DFT results

BaZn2Bi2 (I4/mmm), P substituting for Bi, 25% P / DFT (r2SCAN) / a-axis lattice constant: 4.993 Å / unit-cell parameter c: 10.62 Å / average distance from the dopant site to its 4 nearest neighbors: 2.623 Å / per-atom volume change ΔV/V0: -7.120 %
Na₂LaYSe₄ (P2/m, no. 10), Sb-on-Se substitution (SbSe) (next to 1 La, 3 Na and 2 Y), 1 in every 16 substituted / DFT (r2SCAN) / a-axis lattice constant: 7.403 Å / lattice constant b: 4.274 Å / unit-cell parameter c: 7.386 Å / average distance from the dopant site to its 6 nearest neighbors: 3.132 Å / per-atom volume change ΔV/V0: 1.516 %
Ba₃Al₂Sn₃ (P2₁/m, no. 11) / DFT (PBEsol) / a-axis lattice constant: 4.834 Å / lattice constant b: 16.23 Å / unit-cell parameter c: 6.814 Å
RuO2 (P42/mnm), Zr substituting for Ru, 1 in 8 / DFT (r2SCAN) / a-axis lattice constant: 4.550 Å / unit-cell parameter c: 3.105 Å / average distance from the dopant site to its 6 nearest neighbors: 2.075 Å / per-atom volume change ΔV/V0: 3.082 %
A15 V3Sb (Pm-3n), Si substituting for Sb, 1 in 8 / DFT (r2SCAN) / a-axis lattice constant: 4.880 Å / average distance from the dopant site to its 12 nearest neighbors: 2.637 Å / per-atom volume change ΔV/V0: -1.514 %
MgCoPd₆ (P4/mmm, no. 123), Pt-on-Pd substitution (PtPd) (next to 4 Mg and 8 Pd), 1 in every 24 substituted / DFT (PBEsol) / a-axis lattice constant: 3.848 Å / unit-cell parameter c: 7.729 Å / average distance from the dopant site to its 12 nearest neighbors: 2.759 Å / per-atom volume change ΔV/V0: 0.012 %
Ti₃Ir₄In (P4/mmm, no. 123), Ge-on-In substitution (GeIn), 1 in every 4 substituted / DFT (r2SCAN) / a-axis lattice constant: 4.126 Å / unit-cell parameter c: 7.117 Å / average distance from the dopant site to its 12 nearest neighbors: 2.764 Å / per-atom volume change ΔV/V0: -1.109 %
In₂Sb₂Se₃Te₃ (P1, no. 1) / rVV10 / a-axis lattice constant: 4.209 Å / lattice constant b: 7.325 Å / unit-cell parameter c: 10.13 Å / mass per unit volume: 5.988 g/cc / mean NN distance: 2.898 Å / average interlayer spacing: 9.830 Å
CaMg₈ (I4/mmm, no. 139) / DFT (r2SCAN) / a-axis lattice constant: 9.695 Å / unit-cell parameter c: 4.677 Å
PtPd₃Al₃Ge (R3, no. 146), Cu-on-Pd substitution (CuPd), 1 in every 12 substituted / DFT (r2SCAN) / a-axis lattice constant: 6.930 Å / unit-cell parameter c: 8.406 Å / average distance from the dopant site to its 13 nearest neighbors: 2.778 Å / per-atom volume change ΔV/V0: -0.340 %
LuH2O2Cl (P21/m) / hybrid DFT (HSE06) / a-axis lattice constant: 6.238 Å / lattice constant b: 3.515 Å / unit-cell parameter c: 6.618 Å / mass per unit volume: 5.769 g/cc / mean NN distance: 1.450 Å / conventional unit-cell parameter β: 104.2 ° [experimental value: a = 6.184, b = 3.513, c = 6.551 Å (single crystal, 140 K, single-crystal X-ray diffraction, on the paper's own axes)]
Zr₄NbC₅ (I4/mmm, no. 139) / DFT (r2SCAN) / a-axis lattice constant: 3.299 Å / unit-cell parameter c: 23.28 Å
MgHgSi₂As₄ (I4̄, no. 82), Sb-on-Si substitution (SbSi) (site 2 of 2), 1 in every 16 substituted / DFT (r2SCAN) / a-axis lattice constant: 5.935 Å / unit-cell parameter c: 10.93 Å / per-atom volume change ΔV/V0: 1.674 %
LaNi₄Cu (F4̄3m, no. 216) / DFT (PBEsol) / a-axis lattice constant: 6.901 Å
CsLiPbSe2 (C2/m) / hybrid DFT (HSE06) / a-axis lattice constant: 15.94 Å / lattice constant b: 4.496 Å / unit-cell parameter c: 9.947 Å / mass per unit volume: 4.706 g/cc / mean NN distance: 2.835 Å / conventional unit-cell parameter β: 91.80 °
TaNb₂WCo₈ (P3m1, no. 156), Hf-on-Nb substitution (HfNb) (next to 12 Co, 1 Nb and 3 W), 1 in every 6 substituted / DFT (r2SCAN) / a-axis lattice constant: 4.703 Å / unit-cell parameter c: 7.687 Å / average distance from the dopant site to its 16 nearest neighbors: 2.805 Å / per-atom volume change ΔV/V0: 0.527 %
LiCaGaN₂ (P2₁/c, no. 14) / hybrid DFT (HSE06) / a-axis lattice constant: 5.767 Å / lattice constant b: 6.909 Å / unit-cell parameter c: 5.871 Å [experimental value: a = 5.79, b = 6.969, c = 5.895 Å (on the paper's own axes)]
hexagonal Rb₂GeF₆ (P6₃mc, no. 186), Ra-on-Rb substitution (RaRb) (site 1 of 2), 1 in every 8 substituted / hybrid DFT (HSE06) / a-axis lattice constant: 6.055 Å / unit-cell parameter c: 9.759 Å / average distance from the dopant site to its 12 nearest neighbors: 3.004 Å / per-atom volume change ΔV/V0: 0.297 %
NbMo₃S₃Se₅ (Cm, no. 8) / r2SCAN+D3(BJ) / a-axis lattice constant: 25.95 Å / lattice constant b: 3.297 Å / unit-cell parameter c: 5.704 Å
SnSi3 (C2/m), Ga substituting for Sn, 12.5% Ga / DFT (r2SCAN) / a-axis lattice constant: 15.09 Å / lattice constant b: 3.913 Å / unit-cell parameter c: 6.992 Å / average distance from the dopant site to its 4 nearest neighbors: 2.466 Å / per-atom volume change ΔV/V0: -1.766 %
ZrTa₂MoS₈ (Pmm2, no. 25) / r2SCAN+D3(BJ) / a-axis lattice constant: 3.336 Å / lattice constant b: 12.28 Å / unit-cell parameter c: 5.820 Å / mass per unit volume: 5.610 g/cc / mean NN distance: 2.456 Å / mean Ta–neighbor distance (6 nearest neighbors): 2.466 Å
NaTlO2 (I41/amd), Mg substituting for Na, 1 in 8 / DFT (r2SCAN) / a-axis lattice constant: 4.740 Å / unit-cell parameter c: 9.406 Å / average distance from the dopant site to its 6 nearest neighbors: 2.217 Å / per-atom volume change ΔV/V0: -1.588 %
Ta₂O₅ (Cmmm, no. 65), Si-on-O substitution (SiO) (site 1 of 3), 1 in every 20 substituted / DFT (r2SCAN) / a-axis lattice constant: 3.847 Å / lattice constant b: 12.98 Å / unit-cell parameter c: 3.972 Å / average distance from the dopant site to its 2 nearest neighbors: 1.710 Å / per-atom volume change ΔV/V0: 2.808 %
In₅As₂Sb₃ (C2/m, no. 12) / DFT (PBEsol) / a-axis lattice constant: 13.84 Å / lattice constant b: 4.104 Å / unit-cell parameter c: 10.43 Å / mass per unit volume: 7.096 g/cc / mean NN distance: 2.868 Å / conventional unit-cell parameter β: 120.7 °
Mg₃Nb₂O₇F (Cm, no. 8), distant pair / DFT (PBEsol) / a-axis lattice constant: 11.50 Å / lattice constant b: 6.187 Å / unit-cell parameter c: 10.20 Å / closest separation of the F atom pair: 5.293 Å
TiNi₂Te₃ (P2₁/m, no. 11) / r2SCAN+D3(BJ) / a-axis lattice constant: 7.284 Å / lattice constant b: 3.785 Å / unit-cell parameter c: 10.05 Å / mass per unit volume: 6.840 g/cc / mean NN distance: 2.525 Å / conventional unit-cell parameter β: 106.3 °
FeB (Cmcm) / DFT (r2SCAN) / a-axis lattice constant: 2.905 Å / lattice constant b: 7.591 Å / unit-cell parameter c: 2.922 Å [experimental value: a = 2.951, b = 7.564, c = 2.953 Å (powder, X-ray diffraction, on the paper's own axes)]
MgScRhPt (F4̄3m, no. 216) / DFT (r2SCAN) / a-axis lattice constant: 6.350 Å
Hf5Rh4Zn (P4/mmm), Nb substituting for Hf (site 1 of 3), 1 in 20 / DFT (r2SCAN) / a-axis lattice constant: 3.322 Å / unit-cell parameter c: 15.62 Å / average distance from the dopant site to its 14 nearest neighbors: 3.010 Å / per-atom volume change ΔV/V0: -0.364 %
HfNiAl5 (P4/mmm), Sc substituting for Hf, 1 in 4 / DFT (r2SCAN) / a-axis lattice constant: 4.104 Å / unit-cell parameter c: 6.628 Å / average distance from the dopant site to its 12 nearest neighbors: 2.874 Å / per-atom volume change ΔV/V0: 0.201 %
BaCd₂ (Imma, no. 74), Rb-on-Ba substitution (RbBa), 1 in every 8 substituted / DFT (r2SCAN) / a-axis lattice constant: 5.301 Å / lattice constant b: 8.527 Å / unit-cell parameter c: 8.486 Å / average distance from the dopant site to its 16 nearest neighbors: 3.870 Å / per-atom volume change ΔV/V0: 0.418 %
HgZn₂SeTe₂ (P3m1, no. 156), Al-on-Zn substitution (AlZn) (site 2 of 4), 1 in every 12 substituted / DFT (r2SCAN) / a-axis lattice constant: 4.360 Å / unit-cell parameter c: 21.25 Å / average distance from the dopant site to its 4 nearest neighbors: 2.669 Å / per-atom volume change ΔV/V0: 1.415 %